Simulation summary

Formula	Space group	Case	Functional	Cell volume per atom [Å³/atom]	measured
TiRuNbN3	P3m1	-	PET-OMat-S (machine-learned potential)	10.2	-
hexagonal In2SeS	P-6m2	-	PBE+D3	28.6	-
tetragonal Zr3HfSe8	P-4m2	-	r²SCAN	24.0	-
trigonal In8TeS3Se4	P3m1	[1-100] axis strained uniaxially by +1%	r²SCAN+D3(BJ)	29.3	-
tetragonal CdPbTe2	I4/mcm	-	r²SCAN	30.6	-
monoclinic ZnMg7O8	P2/m	+3% biaxial strain parallel to (010)	GGA-PBE	10.1	-
orthorhombic HgMg3STe3	Pmm2	[100] axis strained uniaxially by +1%	GGA-PBEsol	30.9	-
ferrite (elemental iron)	-	at 8 GPa	GGA-PBE	11.0	Fe (Im-3m) at ambient pressure: volume 11.78 Å³/atom (diffraction)
rhombohedral Ga2PBi	R3m	-	GGA-PBE	26.8	-
α-mercury diiodide	P42/nmc	-	PET-OMAD-S+D3(BJ) (machine-learned potential)	36.5	volume 39.46 Å³/atom (diffraction)
tetragonal SnRb2BrClI4	I4mm	-	r²SCAN	40.5	-
monoclinic ZrSi2N4	Pm	-	r²SCAN	12.2	-
nevskite (BiSe)	P-3m1	-	PBEsol+D3	28.7	BiSe (Fm-3m): volume 26.87 Å³/atom (diffraction)
Mg2ZnO3	Immm	-2% biaxial strain in the (010) plane	revPBE	9.8	-
tetragonal Sn3HfO6	P4/mmm	-	revTPSS	13.7	-
CdHgTe2	Pmc21	+2.4% uniaxial strain along [100]	Stillinger-Weber (force field)	34.1	-
Sc2Ni2Sn	P4/mbm	-	GGA-PBE	17.2	volume 17.00 Å³/atom (diffraction)
face-centered cubic platinum	-	-	BLYP	16.7	volume 15.09 Å³/atom (diffraction)
hexagonal Na3Sb	P63/mmc	+3% uniaxial strain along [1-100]	PET-OMat-S (machine-learned potential)	30.4	unstrained Na3Sb (P63/mmc): volume 29.48 Å³/atom (diffraction)
tetragonal zirconium orthogermanate	I-4m2	-	LDA	12.1	ZrGeO4 (I41/a): volume 10.41 Å³/atom (diffraction)
GeSi7C8	R3m	-2% uniaxial strain along [0001]	PET-OMat-S+D3(BJ) (machine-learned potential)	10.3	-
MgCu2-type Al2Sr	-	-	GGA-PBEsol	23.0	-
Li2TaNbO6	R3	at 2 GPa	GGA-PBEsol	10.3	-
body-centered cubic palladium	-	-	EAM (force field)	14.7	Pd (Fm-3m): volume 14.75 Å³/atom (diffraction)
rhombohedral SnGeSeTe	R3m	-	GGA-PBE	28.2	-
orthorhombic Au2CaBaSi2	Pmm2	[001] axis strained uniaxially by -3%	PET-OMAD-S (machine-learned potential)	23.8	-
α-germanium(II) sulfide	-	[001] axis strained uniaxially by +2%	rev-vdW-DF2	21.0	unstrained GeS (Pnma): volume 20.48 Å³/atom (diffraction)
tetragonal Co9NbTaTi	P4mm	-2% biaxial strain parallel to (001)	GGA-PBE	11.5	-
orthorhombic AlMo3	Immm	-	WC	15.2	-
trigonal Hf2N2S	P-3m1	-	SevenNet-0 (machine-learned potential)	14.3	-
HAlO2	Pa-3	+1.6% uniaxial strain along [001]	r²SCAN	6.8	unstrained HAlO2 (Pnma): volume 7.38 Å³/atom (diffraction)
K2NiF4-type dirubidium manganese tetrafluoride	-	-	GGA-PBEsol	17.4	-